First-principles data

formula, space group, lab value, method, result
LaNi4Si2, I4/mcm, -, DFT (PBEsol), C33 251.1 GPa; C44 35.95 GPa; Poisson's ratio from the Hill-averaged bulk and shear moduli 0.382; longitudinal sound velocity v_l (polycrystalline) 5.438 km s⁻¹; transverse elastic wave velocity in the polycrystal 2.375 km s⁻¹; Debye temperature from elastic constants 333.6 K
Ga3BN2P2, P3m1, -, DFT (PBEsol), "C33 327.6 GPa; C44 59.78 GPa; Poisson's ratio from the Hill-averaged bulk and shear moduli 0.267; hardness (Vickers, empirical estimate) 11.30 GPa; longitudinal sound velocity v_l (polycrystalline) 7.030 km s⁻¹; transverse elastic wave velocity in the polycrystal 3.966 km s⁻¹"
BaPt3, R-3m, -, DFT (PBEsol), C33 130.0 GPa; C44 4.12 GPa; Poisson's ratio from the Hill-averaged bulk and shear moduli 0.322
CSScY, R3m, -, DFT (PBEsol), C33 224.4 GPa; C44 92.29 GPa; Poisson's ratio from the Hill-averaged bulk and shear moduli 0.218; longitudinal sound velocity v_l (polycrystalline) 7.210 km s⁻¹; transverse elastic wave velocity in the polycrystal 4.330 km s⁻¹; Debye temperature from elastic constants 559.7 K
GeIrTi, P-6m2, "GeIrTi (Pnma): Debye temperature 399 K (polycrystal, calorimetric, T^3 term of low-temperature specific heat)", DFT (PBEsol), C33 375.2 GPa; C44 64.61 GPa; Poisson's ratio from the Hill-averaged bulk and shear moduli 0.318; longitudinal sound velocity v_l (polycrystalline) 5.294 km s⁻¹; transverse elastic wave velocity in the polycrystal 2.733 km s⁻¹; Debye temperature from elastic constants 371.6 K
Cu2RuW, P4/mmm, -, DFT (PBEsol), C33 279.4 GPa; C44 131.7 GPa; Poisson's ratio from the Hill-averaged bulk and shear moduli 0.362; longitudinal sound velocity v_l (polycrystalline) 5.154 km s⁻¹; transverse elastic wave velocity in the polycrystal 2.400 km s⁻¹; Debye temperature from elastic constants 342.0 K
AgIn2Sc3, P4/mmm, -, DFT (PBEsol), C33 97.61 GPa; C44 60.35 GPa; Poisson's ratio from the Hill-averaged bulk and shear moduli 0.313; longitudinal sound velocity v_l (polycrystalline) 4.455 km s⁻¹; transverse elastic wave velocity in the polycrystal 2.325 km s⁻¹; Debye temperature from elastic constants 281.0 K
Co3Ni2Si5, P4/mmm, -, DFT (PBEsol), C33 258.2 GPa; C44 66.67 GPa; Poisson's ratio from the Hill-averaged bulk and shear moduli 0.411
Ga3NbTi4, I4/mmm, -, DFT (PBEsol), C33 165.2 GPa; C44 106.4 GPa; Poisson's ratio from the Hill-averaged bulk and shear moduli 0.315; longitudinal sound velocity v_l (polycrystalline) 5.679 km s⁻¹; transverse elastic wave velocity in the polycrystal 2.954 km s⁻¹; Debye temperature from elastic constants 394.1 K
Ca4Ag2AuBi, R-3m, -, HISS, C33 47.51 GPa; C44 19.98 GPa; Poisson's ratio from the Hill-averaged bulk and shear moduli 0.286; longitudinal sound velocity v_l (polycrystalline) 3.192 km s⁻¹; transverse elastic wave velocity in the polycrystal 1.747 km s⁻¹; Debye temperature from elastic constants 193.4 K
Cr8V, I4/mmm, -, DFT (PBEsol), C33 521.9 GPa; C44 97.26 GPa; Poisson's ratio from the Hill-averaged bulk and shear moduli 0.298; longitudinal sound velocity v_l (polycrystalline) 7.631 km s⁻¹; transverse elastic wave velocity in the polycrystal 4.097 km s⁻¹; Debye temperature from elastic constants 606.7 K
HI2K, I4/mcm, -, AM05, C33 10.74 GPa; C44 2.58 GPa; Poisson's ratio from the Hill-averaged bulk and shear moduli 0.276; longitudinal sound velocity v_l (polycrystalline) 1.983 km s⁻¹; transverse elastic wave velocity in the polycrystal 1.102 km s⁻¹; Debye temperature from elastic constants 110.2 K
Ca2Ge3InIr4, P-4m2, -, hybrid DFT (HSE06), C33 206.7 GPa; C44 36.60 GPa; Poisson's ratio from the Hill-averaged bulk and shear moduli 0.364
AsBrSr2, I41/amd, -, SOGGA, C33 49.15 GPa; C44 15.04 GPa; maximum phonon frequency at Γ (simulation cell) 169.5 cm⁻¹; Poisson's ratio from the Hill-averaged bulk and shear moduli 0.231; longitudinal sound velocity v_l (polycrystalline) 3.726 km s⁻¹; transverse elastic wave velocity in the polycrystal 2.204 km s⁻¹
Y4InSnC2, P-6m2, -, DFT (PBEsol), C33 146.9 GPa; C44 37.18 GPa; Poisson's ratio from the Hill-averaged bulk and shear moduli 0.267; longitudinal sound velocity v_l (polycrystalline) 4.814 km s⁻¹; transverse elastic wave velocity in the polycrystal 2.713 km s⁻¹; Debye temperature from elastic constants 320.5 K
AgRh2Sn2, P4/mbm, -, DFT (PBEsol), C33 214.4 GPa; C44 64.51 GPa; Poisson's ratio from the Hill-averaged bulk and shear moduli 0.350; longitudinal sound velocity v_l (polycrystalline) 4.622 km s⁻¹; transverse elastic wave velocity in the polycrystal 2.220 km s⁻¹; Debye temperature from elastic constants 287.3 K